Simulation summary

Q: What does PBE+D3(BJ) give for a neutral selenium-on-sulfur antisite defect (site 3 of 4) in trigonal Hf3S4Se2 in P3m1, No. 156 (36-atom cell)?
A: The average outward movement of the atoms coordinating the defect site is 0.030 angstrom and the maximum host-atom displacement is 0.039 angstrom.

Q: What does DFT (PBEsol) give for hexagonal SrCuSb in P6_3/mmc, No. 194 (remark: doubtful: the average over energy may be far from the value at the Fermi level itself, and can even change the other way)?
A: The electronic DOS in a window of about ±0.4 eV centered on the Fermi energy is 0.246 states/eV per atom.

Q: What does MEAM (force field) give for the hexagonal PdCo2 (10-10) surface in P6_3/mmc, No. 194 (3.6 Å film)?
A: The surface energy σ is 2.24 J m⁻².

Q: What does HSE06+D3(BJ) give for the trigonal In3NP2 (11-20) surface in P3m1, No. 156 (3.9 Å film)?
A: The IP is 6.01 eV.

Task: estimate the TPSS result for Na3Y3Se5S in Cm (remark: doubtful: it includes the strain energy of another functional's geometry).
Answer: ΔHf -1.85 eV per atom

Task: estimate the DFT (PBEsol) result for a fluorine substitutional on oxygen in α-quartz germania in P3_121, No. 152 (1 in 18).
Answer: a-axis length 5.028 angstrom, c-axis length 5.740 angstrom, average of the 2 shortest interatomic distances from the doping site 1.937 angstrom and relative variation of the volume per atom 2.841 %

Task: estimate the DFT (PBEsol) result for a boron substitutional on carbon in Nb2CSn MAX phase (1 in 8).
Answer: electronic DOS in a window of about ±0.4 eV centered on the Fermi energy 0.486 states/eV per atom

Task: estimate the DFT (PBEsol) result for the orthorhombic ruthenium diboride (100) surface (5.7 Å film).
Answer: surface energy σ 2.88 J m⁻²

Task: estimate the DFT (r2SCAN) result for the CrB-type calcium monosilicide (001) surface in Cmcm, No. 63 (13.5 Å film) (remark: doubtful: it includes the strain energy of another functional's geometry).
Answer: surface energy σ 0.76 J m⁻²

Q: What does DFT (PBEsol) give for Rb4PCl in Pmn21 (remark: doubtful: the gap is so narrow that the bands may be crossed or inverted)?
A: The theoretical direct gap Eg,dir is 0.084 eV.

Q: What does DFT (PBEsol) give for orthorhombic Fe2PtPd in Pmmm, No. 47?
A: The net magnetic moment μ is 1.63 μ_B/atom.

Task: estimate the DFT (PBEsol) result for a (001)-oriented slab of indium (about 11 Å thick).
Answer: a-axis length 3.366 angstrom, mean nearest-neighbour (NN) spacing 3.308 angstrom and geometric thickness (center to center of the outermost atoms) 9.198 angstrom

Q: What does revPBE give for the trigonal CuFeOSe (11-20) surface in P3m1, No. 156 (7.0 Å film) (remark: not the ground state)?
A: The largest on-site spin moment is 3.458 μ_B.

Q: What does DFT (PBEsol) give for the (11-20) surface of NiCu in P-6m2 (6.2 Å film)?
A: The net magnetic moment μ is 0.18 μ_B/atom.

Q: What does DFT (PBE) give for BaSrHfZrO6 in P2/m?
A: The ρ is 6.713 g/cc, the mean nearest-neighbour (NN) spacing is 2.232 angstrom, the a-axis length is 5.893 angstrom, the lattice parameter b is 4.205 angstrom, the c-axis length is 5.895 angstrom and the β (conventional cell) is 90.34 degrees.

Q: What does DFT (r2SCAN) give for the trigonal ordered Ga0.5Al0.5As0.5Sb0.5 (11-20) surface in P3m1, No. 156 (4.2 Å film)?
A: The IP is 5.57 eV.

Task: estimate the DFT (PBEsol) result for an atomically thin sheet of monoclinic HfSSe in C2/m, No. 12 (1 layer).
Answer: electron affinity χ 5.19 eV

Q: What does DFT (PBEsol) give for a (001)-oriented slab of tricobalt tetraselenide (about 11 Å thick, with S for the outermost Se)?
A: The mean nearest-neighbour (NN) spacing is 2.211 angstrom, the geometric thickness (center to center of the outermost atoms) is 9.519 angstrom and the distance from a substituent to the closest unsubstituted atom of the slab is 2.074 angstrom.

Task: estimate the DFT-LDA result for a neutral vacant molybdenum site in trigonal MoSi4C5 in P3m1, No. 156 (40-atom cell, from the pure elements) (remark: doubtful: it includes the strain energy of another functional's geometry).
Answer: ΔEf 3.32 eV

Q: What does DFT (r2SCAN) give for the rhombohedral CSi3 (11-20) surface in R3m, No. 160 (5.1 Å film)?
A: The theoretical band-gap energy is 0.00 eV.

Task: estimate the DFT (PBEsol) result for trigonal PdNiSi in P31m, No. 157.
Answer: electronic DOS in a window of about ±0.4 eV centered on the Fermi energy 0.259 states/eV per atom

Task: estimate the DFT (PBE) result for monoclinic GaScO3 in C2/m, No. 12.
Answer: average distance from Sc to its 6 nearest neighbors 2.138 angstrom

Q: What does PET-MAD-S 1.6 (machine-learned potential) give for spinel Y2CdSe4?
A: The ΔHf is -1.79 eV per atom.

In experiments on bulk SnO2 (P42/mnm), the band gap is 3.6 eV (300 K, optical).
Task: estimate the PBE+D3 result for the tetragonal tin dioxide (100) surface in I4/m, No. 87 (5.4 Å film).
Answer: theoretical band-gap energy 0.20 eV